DFT results

We ran LDA on a neutral vacancy on the Ga sublattice (VGa) in cubic gallium phosphide (32-atom simulation cell) (remark: doubtful: the moment doesn't fit the electron count, so bands are partly filled on this k-mesh) and found that its total spin magnetic moment of the cell is 1.83 μB and its largest local magnetic moment (spin contribution) is 0.121 μB.
When the (110) surface plane of coloradoite (mercury telluride) (14.1 Å thick film) is calculated with RPBE+D3(BJ), the ionization energy is 4.56 eV. Measurements on HgTe (F-43m) find an ionisation energy of 5.5 eV (photoelectric threshold).
When a substitutional Cu impurity at the Zn site (CuZn) in Mg2ZnS3 (Immm, orthorhombic) (1 out of 5) is calculated with revPBE+D3 (remark: doubtful: it includes the strain energy of another functional's geometry), the substitution energy is 2.02 eV.
When a neutral vacancy on the Y sublattice (VY) in D019 yttrium trialuminide (24-atom simulation cell) is calculated with r2SCAN, the average outward breathing displacement of the defect's nearest neighbours is -0.151 Å and the greatest distance moved by any host atom is 0.258 Å.
When the (11-20) surface plane of ordered Hf0.5Zr0.5 (P-6m2, hexagonal) (4.8 Å thick film) is calculated with PBE, the vacuum work function is 3.29 eV.
When TaNb5O15 (P1, triclinic) is calculated with r2SCAN+D3(BJ)-ATM, the mh* (harmonic average over directions) is 2.013 m₀.
We ran PBEsol on ordered Mg0.5Zn0.5O (P3m1, trigonal) and found that its cell length a is 3.230 Å and its lattice parameter c is 15.78 Å.
When the (0001) surface plane of C40 vanadium disilicide (P6422, hexagonal) (4.2 Å thick film) is calculated with PBEsol (remark: doubtful: it includes the strain energy of another functional's geometry), the E_surf is 2.44 J/m^2.
We ran LDA on a sheet of Ge2SSe (Pmc21) (2 layers) (remark: doubtful) and found that its CBM depth below vacuum is 3.75 eV.
We ran PET-OMat-S (machine-learned potential) on the (100) surface of TaMnGe4 (C2/m) (12.2 Å film) and found that its E_surf is 0.82 J/m^2.
When the (11-20) surface plane of Al2GaP2As (P3m1, trigonal) (3.9 Å thick film) is calculated with LDA, the CBM depth below vacuum is 4.01 eV.
When Te substituting for Se in Mo2S3Se (Pmm2) (1 in 4) is calculated with PBE+D3(BJ), the cell length a is 3.191 Å, the b-axis length is 12.40 Å, the lattice parameter c is 5.520 Å, the avg. dopant–NN distance (3 neighbors) is 2.688 Å and the volumetric strain based on volume per atom is 1.777 %.
When ScGaAl2N4 (P4mm, tetragonal) is calculated with PBE, the V/N is 9.7 A^3/atom.
We ran r2SCAN on a two-dimensional crystal of Ge3Bi3Sb2AsSe12 (remark: doubtful: the cell and its end members may not have kept one structure) and found that its mixing enthalpy ΔH_mix with respect to GeBiSbSe4 and GeBiAsSe4 in the same 2D structure is -4.810 meV atom⁻¹.
When a two-dimensional crystal of SnPtS2Se2 (Pm, monoclinic) (thickness of 2 layers) is calculated with PBE, the calculated Eg is 0.86 eV.
We ran PBEsol on a neutral F interstitial defect (F_i) in γ-copper(I) iodide (32-atom simulation cell) and found that its calculated largest energy gap near the Fermi level is 1.302 eV and its calculated HOMO-LUMO gap is 0.000 eV. Experimentally, undoped CuI (F-43m) has a band gap of 2.95 eV.
We ran PET-OMAD-S (machine-learned potential) on the (110) surface plane of NaCl-type tin selenide (10.5 Å thick film) and found that its E_surf is 0.47 J/m^2.
When a neutral vacancy on the Al sublattice (VAl) in GaAlAsSb (R3m, rhombohedral) (28-atom simulation cell) is calculated with PBEsol, the calculated HOMO-LUMO gap is 0.000 eV.
When the (010) surface plane of monoclinic gallium(III) selenide (11.7 Å thick film) is calculated with PBE+D3(BJ), the E_surf is 0.54 J/m^2.
We ran PBE on a substitutional Sb impurity at the As site (SbAs) (site 2 of 3) in GaAl5P3As3 (P1, triclinic) (1 out of 6) and found that its substitution energy is 0.86 eV.
When ordered Ge0.5Si2.5N4 (Pm, monoclinic) is calculated with r2SCAN, the cell length a is 7.660 Å, the b-axis length is 2.934 Å and the lattice parameter c is 7.684 Å.
We ran optB88-vdW on a substitutional N impurity at the O site (NO) (next to 1 W) in ordered W0.5Mo0.5O3 (P4/nmm, tetragonal) (1 out of 24) (remark: doubtful: it includes the strain energy of another functional's geometry) and found that its substitution energy is 4.47 eV.
We ran PET-OMat-S (machine-learned potential) on a substitutional P impurity at the S site (PS) in ordered TiSe0.5S0.5 (Pmm2, orthorhombic) (biaxially strained by +1.2% in the (010) plane ({11-20} in parent hexagonal indices), 1 out of 8 replaced) and found that its substitution energy is 0.54 eV.
We ran PBEsol on a neutral Sn antisite on the Si site (SnSi) in ordered Sn0.5Si0.5O2 (Cmmm, orthorhombic) (biaxially strained by +0.8% in the (001) plane (tetragonal {001}), cell of 24 atoms) and found that its average outward breathing displacement of the defect's nearest neighbours is 0.183 Å and its greatest distance moved by any host atom is 0.216 Å.
We ran PBEsol on a neutral Te vacancy (site 1 of 3) in Cd2SeTe (P1) (24-atom cell) and found that its average outward breathing displacement of the defect's nearest neighbours is -0.127 Å and its greatest distance moved by any host atom is 0.896 Å.
We ran r2SCAN on SnGe4SiN8 (Pm, monoclinic) and found that its cell length a is 8.101 Å, its b-axis length is 3.109 Å, its lattice parameter c is 8.148 Å and its β (conventional cell) is 119.8 °.
When Hf4ZrCN4 (Imm2, orthorhombic) is calculated with PBEsol, the calculated Eg is 0.00 eV.
We ran PBE on the (11-20) surface of SrSnSe2 (R-3m) (4.4 Å film) and found that its E_surf is 0.27 J/m^2.
When a substitutional Si impurity at the As site (SiAs) in GaBPAs (R3m, rhombohedral) (1 out of 7) is calculated with r2SCAN, the cell length a is 3.569 Å, the lattice parameter c is 18.22 Å, the avg. dopant–NN distance (4 neighbors) is 2.208 Å and the volumetric strain based on volume per atom is -1.246 %.
We ran LDA on a neutral vacancy on the H sublattice (VH) (next to 2 In) in BiInH6 (P4/mmm, tetragonal) (32-atom simulation cell) and found that its density of states within about 0.4 eV of the Fermi energy is 0.113 states/eV per atom.
We ran PBE on Ga4TeSeS2 (Pm, monoclinic) and found that its V/N is 27.4 A^3/atom.
We ran PBE+D3(BJ) on melonite (nickel ditelluride) and found that its density of states within about 0.4 eV of the Fermi energy is 0.522 states/eV per atom.